1. InGa5Sc2N8 in P-42m: DFT (PBEsol) modulus of rigidity (Hill average) 67.23 GPa, VRH Young's modulus 177.8 GPa, single-crystal elastic constant C11 217.2 GPa, single-crystal elastic constant C12 139.7 GPa, single-crystal elastic constant C13 140.0 GPa
2. WPtTe4, two-dimensional crystal: DFT (PBE) mean density of states in a window of roughly ±0.2 eV centred on E_F 0.778 states/eV per atom
3. Al8PAs6Sb in Pmm2: DFT (PBEsol) volume per atom 23.3 A^3/atom
4. Sc3NSe3 in P-62m, +3% [11-20] uniaxial strain: DFT-LDA mean density of states in a window of roughly ±0.2 eV centred on E_F 0.069 states/eV per atom
5. RbThCuS3 in Cmcm: DFT (PBEsol) electron effective mass m* 0.96 m0
6. Li2PdP2O7 in Imma, ε = +2.25% along [100], all other strain components zero: DFT (PBE) theoretical band gap E_g 0.99 eV
7. InCu3O2 in R-3m, (0001) biaxial strain, ε_∥ = +3.6%, ε_⊥ = 0: DFT (PBEsol) (remark: doubtful) mean density of states in a window of roughly ±0.2 eV centred on E_F 0.040 states/eV per atom
8. ordered MoS1.75Se0.25 in Cm: DFT (PBEsol) (remark: doubtful: it includes the strain energy of another functional's geometry) enthalpy of formation -0.95 eV atom⁻¹
9. YSc3AlN5 in Imm2, +2.4% biaxial strain in the (010) plane: MACE-MPA-0 (machine-learned potential) total energy per atom referenced to zero strain 15.89 meV atom⁻¹, average in-plane stress (tensile positive) 8.694 GPa
10. Cu2ScAlO4 in P-3m1: DFT-LDA volume per atom 10.9 A^3/atom
11. MnTiO3-I, -4.5% equibiaxial strain in (0001): DFT-LDA highest spin moment of any atom 3.901 μ_B; vs lab value: unstrained MnTiO3 (R-3): ordered moment 4.6 μB (for Mn, neutron diffraction)
12. Al3B3N5Sb in Amm2: DFT-LDA volume per atom 12.1 A^3/atom
13. TaSi5C6 in P3m1: MS2 theoretical band gap E_g 0.00 eV
14. Sc2CoFeO6 in R3: rev-vdW-DF2+U magnetic moment 0.10 μ_B/atom
15. Ga3TeSeS, two-dimensional crystal, biaxial in-plane strain ε = +3%: DFT (PBE) valence band maximum below the vacuum level 5.33 eV
16. CaH12O6I2 in P321, in the CaH12O6Br2 lattice: AM05 (remark: doubtful) hole effective mass m_h* harmonically averaged over directions 0.774 m0
17. B19 TiAu in Pmma: DFT (PBE) enthalpy of formation -0.40 eV atom⁻¹
18. cubic perovskite SrTiO3: DFT (PBE) volume per atom 12.3 A^3/atom; vs lab value: volume 11.91 Å³/atom (diffraction)
19. γ-TaNO, ε = -1.5% along [010], all other strain components zero: SevenNet-0 (machine-learned potential) total energy per atom referenced to zero strain 3.151 meV atom⁻¹, stress along the uniaxial loading direction (positive for tension) -4.936 GPa
20. GaBNP in Amm2: r2SCAN+rVV10 enthalpy of formation 0.13 eV atom⁻¹
21. WS2 in P6_3/mmc, -1.5% [1-100] uniaxial strain: DFT (PBE) hole effective mass m_h* harmonically averaged over directions 0.641 m0; vs lab value: WS2 (single layer, P63/mmc): hole mass 0.4 m_e (monolayer, film, 110 K, ARPES)
22. Hf3Zr2TiN6 in C2/m, ε = +3.6% along [001], all other strain components zero: DFT (PBEsol) mean density of states in a window of roughly ±0.4 eV centred on E_F 0.337 states/eV per atom, total energy per atom referenced to zero strain 19.32 meV atom⁻¹, stress along the uniaxial loading direction (positive for tension) 15.30 GPa
23. ordered Cd0.5Zn0.5S in P-4m2, -3% equibiaxial strain in (001): DFT (PBE) lowest Γ-point phonon frequency excluding acoustic modes (imaginary reported as negative) 59.93 1/cm, average electronic part of the relative permittivity 6.154, static refractive index n(0) averaged over directions 2.481
24. Ni3Ge5As6 in I-43m: DFT (PBE) volume per atom 18.9 A^3/atom
25. HfZrTi2N4 in Cm: DFT (PBEsol) min. N–1NN distance 2.112 Å, longest N–neighbour distance in the first coordination sphere 2.273 Å
26. ordered GaAs0.8Sb0.2 in R3m, (10-10) biaxial strain, ε_∥ = -3%, ε_⊥ = 0: GFN1-xTB (tight binding) total energy per atom referenced to zero strain 20.30 meV atom⁻¹, average in-plane stress (tensile positive) -4.667 GPa
27. MoCo2 in Fd-3m: EAM (force field) longitudinal sound speed in the polycrystalline material 5.451 km/s, S-wave velocity of the polycrystalline material 2.779 km/s, Debye temperature (elastic) 393.9 K
28. Ta5C2N3 in R-3m: DFT (r2SCAN) volume per atom 10.9 A^3/atom
29. CdSb in Pbca, +1% equibiaxial strain in (001): vdW-DF-C09 volume per atom 29.1 A^3/atom; vs lab value: unstrained CdSb (Pbca): volume 28.46 Å³/atom (diffraction)
30. Zr2Si4C3Ge3 in P3m1: rev-vdW-DF2 mean density of states in a window of roughly ±0.4 eV centred on E_F 0.306 states/eV per atom
31. HfZrS4 in P-4m2: DFT-LDA (remark: doubtful: it includes the strain energy of another functional's geometry) enthalpy of formation -1.50 eV atom⁻¹
32. TiVO4 in I-4m2, -3.6% [001] uniaxial strain: DFT-LDA highest spin moment of any atom 0.973 μ_B